First-principles data

* half-Heusler BiNiZr: Ziman's formula (on r2SCAN's electron-phonon coupling, with PBEsol's spin-orbit correction) phonon-limited TCR at 300 K (r2SCAN, including any SOC correction) 0.347 % per K
* BiLi₂MgPbSc (space group R3m), temperature: 300, grain: 50: DFT (r2SCAN) κL along the highest-κ direction at 300 K (r2SCAN, BTE) 11.13 W m⁻¹ K⁻¹, isotope-pure κph at T = 300 K, averaged over directions (BTE, r2SCAN) 10.43 W m⁻¹ K⁻¹, 4-phonon to total scattering rate ratio for heat-carrying modes (phonon BTE, r2SCAN, 300 K) 39.5 %, phonon mean free path at 50% cumulative lattice thermal conductivity at 300 K (BTE, r2SCAN) 108.5 nm, κ_lat along the a axis at 300 K from the phonon Boltzmann equation in r2SCAN 11.13 W m⁻¹ K⁻¹, lattice thermal cond. κ_latt ∥ b (T = 300 K, r2SCAN, Boltzmann eq.) 11.13 W m⁻¹ K⁻¹
* Zn3BeSe4 (space group P-43m): hybrid DFT (HSE06) calculated energy band gap 3.0 eV
* silver indium disulfide (AgInS₂) (space group P4₁2₁2): DFT (r2SCAN) average volume per atom 26 Å³/atom [expt.: AgInS2 (R-3m): volume = 19.76 Å³/atom (diffraction)]
* O₇Sr₉ (space group P3̄m1): DFT (PBEsol) intrinsic resistivity at 300 K 62 micro-ohm cm
* Ca₂HfO₄(010) slab (space group Pbam): DFT (r2SCAN) surface energy 1.3 J/m2
* LaO₅S₂Ti₂Y(001) slab (space group P4/nmm): DFT (r2SCAN) valence band maximum below the vacuum level 6.5 eV
* CN₂Na₇ (space group C2/m): DFT (r2SCAN) calculated energy band gap 0.0 eV